First-principles data

hexagonal MoTe2 by vdW-DF-cx => V/N 25 Å³/atom [experiment: volume = 24.96 Å³/atom (diffraction)]
Ba2CoSi2O7 (space group P-421m), spins alternating (100) planes by PBE (remark: doubtful: it includes the strain energy of another functional's geometry) => relative energy (reference: run with ferromagnetic initial moments) -9.76 meV per Co atom
LaAsTe3 (space group P21/m), +3% uniaxial strain along [100] by PBE => unit-cell parameter a 6.217 Å, b lattice parameter 7.281 Å, cell length c 7.235 Å, mass per unit volume 6.231 g/cc, nearest-neighbor distance averaged over all atoms 2.777 Å, shortest As nearest-neighbour distance 2.644 Å
CaZnCl4 (space group P2/m) by PBE+D3(BJ) => ΔHf -1.8 eV atom⁻¹
RbBrF6 (space group R-3) by PBEsol => V/N 16 Å³/atom
Zr5Al2C3 (space group R-3m) by PET-MAD-S 1.6 (machine-learned potential) => lowest zone-center optical phonon frequency (negative if imaginary) 59.72 cm^-1
Sn3SSe3Te2, isolated sheet by HSE06 (remark: doubtful) => EA 5.4 eV
MgZnW2O8 (space group P2) by LDA => calculated lowest direct band-gap energy E_dir 3.083 eV
HgMnS2 (space group P3m1) by MACE-MPA-0 (machine-learned potential) (remark: not the ground state) => V/N 25 Å³/atom
Pb3HfZrTiO9 (space group P3m1) by r2SCAN (remark: doubtful) => electron effective mass 1.54 m_e
ordered Hg0.5Zn0.5Se0.5Te0.5 (space group R3m), biaxially strained by +2.4% in the (0001) plane by PBE (remark: without LO-TO splitting) => highest-frequency Γ mode without LO–TO splitting 192 cm^-1
ordered MoSe0.5S1.5 (space group P3m1) by LDA => electron effective mass 0.53 m_e
SrSi2 (space group P4332) by PBE => V/N 23 Å³/atom [experiment: volume = 23.26 Å³/atom (diffraction)]
MgNb2O6 (space group P-421m) by PBEsol (remark: doubtful: it includes the strain energy of another functional's geometry) => ΔHf -2.8 eV atom⁻¹ [experiment: MgNb2O6 (Pbcn): formation enthalpy = -2576 kJ/mol (powder, DSC heat of reaction of MgO with Nb2O5)]
AlAs (space group Pa-3) by PW91 => calculated bandgap energy 0.4 eV [experiment: AlAs (F-43m): band gap = 2.17 eV (indirect, approximate)]
ordered W0.75Mo0.25S2 (space group P-6m2) by PBE0@PBE => calculated lowest direct band-gap energy E_dir 2.734 eV [experiment: W0.75Mo0.25S2 (alloy, P63/mmc): band gap = 2.27 eV (1 layer, 300 K, scanning tunnelling spectroscopy)]
TiSiC2 (space group P63mc) by PBEsol => mass per unit volume 3.583 g/cc, nearest-neighbor distance averaged over all atoms 1.929 Å, unit-cell parameter a 3.170 Å, cell length c 10.64 Å, mean distance between the titanium site and the 4 closest atoms 2.010 Å
K3LiO2 (space group Pn-3m) by r2SCAN+rVV10 => electron effective mass 0.44 m_e
Be2ZnF6 (space group C222), biaxially strained by +2.4% in the (001) plane by TPSS => electron effective mass 0.80 m_e
Ni4In7Sb (space group R3m), +1.2% biaxial strain in the (0001) plane by CHGNet 0.3.0 (machine-learned potential) => energy relative to the unstrained structure 0.796 meV per atom, average in-plane stress (σxx + σyy)/2 (tensile > 0) 0.520 GPa
ordered Zr0.5Ti0.5O2 (space group Pmn21), biaxially strained by +1.6% in the (010) plane by rigid-ion Morse (force field) => energy relative to the unstrained structure 5.019 meV per atom, average in-plane stress (σxx + σyy)/2 (tensile > 0) 2.555 GPa
Sr2TiMnO6 (space group P4/mmm) by LDA (remark: not the ground state) => G_VRH 126.5 GPa, modulus of elasticity (Hill average) 314.6 GPa, C11 377.4 GPa, C12 117.4 GPa, C13 113.8 GPa, C33 391.4 GPa
ordered Hf1.5Zr1.5N2 (space group C2/m), uniaxially strained by +3% along [001], zero transverse strain by PET-OMAD-S (machine-learned potential) => energy relative to the unstrained structure 13.05 meV per atom, stress along the uniaxial loading direction (positive for tension) 9.678 GPa
ScGaO3 (space group C2/m), uniaxially strained by -3% along [100], zero transverse strain by PBEsol => electron effective mass 0.44 m_e